Computed values

Formula  Symmetry  System  Method  Remark  Result  measured
RbGaPH  P6_3mc  -  GGA-PBEsol  without LO-TO splitting  maximum zone-center phonon frequency (no LO-TO splitting) 1665 cm-1  -
ordered ReS1.25Se0.75  P3m1  lattice fixed to that of W4S5Se3  HSE06+D3(BJ)  -  computed energy band gap 0.0 eV  -
V2AlC MAX phase  P6_3/mmc  uniaxial [1-100] strain of +4.5%, laterally clamped  r²SCAN  -  mean nearest-neighbour distance 2.203 Å; shortest C–neighbor distance in the first coordination shell 2.017 Å; largest C–ligand distance in the first coordination shell 2.057 Å  -
NbW2Mo9  Immm  +1.5% biaxial strain in the (010) plane, other dimensions held  r²SCAN  -  average DOS within approximately ±0.4 eV of the Fermi level 0.544 states/eV per atom; E_strained − E_unstrained 13.38 meV per atom; mean biaxial stress (tension positive) 8.692 GPa  -
Rb3As  Fm-3m  -  GGA-PBEsol  -  ρ_calc 3.721 g/cm³; mean nearest-neighbour distance 3.635 Å; cell length a 8.394 Å; Rb-site bond length averaged over the 8 nearest neighbours 3.635 Å  -
HfCoAl5  P4/mmm  -  HISS  -  computed energy band gap 0.0 eV  -
MgHg3SSe2Te  Cm  -2.4% biaxial strain in the (100) plane  rMGGAC  -  computed minimum direct band gap 1.171 eV  -
Mg2RuGa3  R-3m  -  HSE  -  atomic volume 16 Å^3/atom  -
Ga2AlPAs2  P3m1  -  GGA-PBEsol  without LO-TO splitting  maximum zone-center phonon frequency (no LO-TO splitting) 412 cm-1  -
ordered VNi2Al1.5Ga1.5  I4/mmm  -  BEEF-vdW  -  E_form -0.4 eV atom⁻¹  -
ScB3As4  P-4m2  -  GFN1-xTB (tight binding)  doubtful: it relaxed to a cell whose proportions differ from the given one's by over 8%  min. optical phonon freq. at Γ (imag. as negative) -59.24 cm-1  -
Rh2CuAl3  P3m1  -  PET-MAD-S 1.6 (machine-learned potential)  -  E_form -0.3 eV atom⁻¹  -
V3Si  P4/mmm  -  r²SCAN  -  electrical resistivity at 300 K 39 micro-ohm cm  V3Si (Pm-3n): resistivity 70 μΩ cm (295 K, approximate value)
Rb2Pt3Se4  Fmmm  -  LDA  -  E_form -0.7 eV atom⁻¹  -
AgCuAl2O4  P-6m2  -3.6% biaxial strain parallel to (0001), zero out-of-plane strain  r²SCAN  without LO-TO splitting  maximum zone-center phonon frequency (no LO-TO splitting) 894 cm-1  -
Mo3Ru  P4/mmm  -  r²SCAN  -  average DOS within approximately ±0.2 eV of the Fermi level 1.143 states/eV per atom; mean Fermi velocity ⟨v_F⟩ 3.643 10⁵ m/s  -
Cs6OTe2  P-3m1  -  r2SCAN+D3(BJ)  doubtful  hole effective mass m_h* harmonically averaged over directions 1.618 mₑ  -
pyrite-type SnO2  -  -  GGA-PBEsol  -  G_Hill 105.3 GPa; isotropic Young's modulus in the Voigt–Reuss–Hill (VRH) scheme 271.0 GPa; C11 343.8 GPa; C12 145.5 GPa; C44 109.7 GPa  SnO2 (P42/mnm): shear modulus 101.7 GPa, Young's modulus 262 GPa (single crystal, Voigt-Reuss-Hill average of ultrasonic elastic constants)
In2BiSbSe4Te2  Cm  -  PBEsol0  -  computed minimum direct band gap 1.416 eV  -
Zr4Ga2CN  P-3m1  -  GGA-PBEsol  -  atomic volume 16 Å^3/atom  -
anti-rutile Ti2N  -  -  HSE  -  atomic volume 12 Å^3/atom  volume 12.37 Å³/atom (diffraction)
BeAl2SiN4  I-42m  -  LMBJ  -  effective mass of electrons 0.41 mₑ  -
RuRhPt2Al4  P4mm  -  r2SCAN+SOC  -  E_form -1.0 eV atom⁻¹  -
La3Y3In3Mg2Al  Imm2  -  r²SCAN  -  ρ_calc 5.393 g/cm³; mean nearest-neighbour distance 3.254 Å; cell length a 5.420 Å; lattice constant b 16.36 Å; unit-cell parameter c 7.663 Å; In-site bond length averaged over the 14 nearest neighbours 3.552 Å  -
In2C3N6  R-3c  -  r2SCAN+SOC  -  atomic volume 14 Å^3/atom  -
AsInO3  Pna2_1  -  MACE-MPA-0 (machine-learned potential)  without LO-TO splitting  maximum zone-center phonon frequency (no LO-TO splitting) 605 cm-1  -
Ru5Si  P2/m  -  OFR2  -  computed energy band gap 0.0 eV  -
RhPt5  Cmmm  (010)-plane biaxial strain: +3%  MACE-MPA-0 (machine-learned potential)  -  min. optical phonon freq. at Γ (imag. as negative) 87.41 cm-1  -
LuTaN2  P6_3/mmc  -  GGA-PBEsol  -  C33 547.4 GPa; C44 201.9 GPa; Poisson's ratio (Hill) 0.215; longitudinal wave speed c_L in a polycrystal 6.192 km/s; v_t (polycrystal) 3.729 km/s; θ_D from the mean sound velocity 546.3 K  -
LiLuC2O6  R-3  -  MACE-MPA-0 (machine-learned potential)  -  C44 16.18 GPa; Poisson's ratio (Hill) 0.302; longitudinal wave speed c_L in a polycrystal 4.510 km/s; v_t (polycrystal) 2.403 km/s; θ_D from the mean sound velocity 363.3 K  -
PtPdAgIn  Cmm2  -  PET-MAD-S 1.6 (machine-learned potential)  -  atomic volume 17 Å^3/atom  -
NaMg2Cd2P3  R-3m  -  r²SCAN  -  E_form -0.5 eV atom⁻¹  -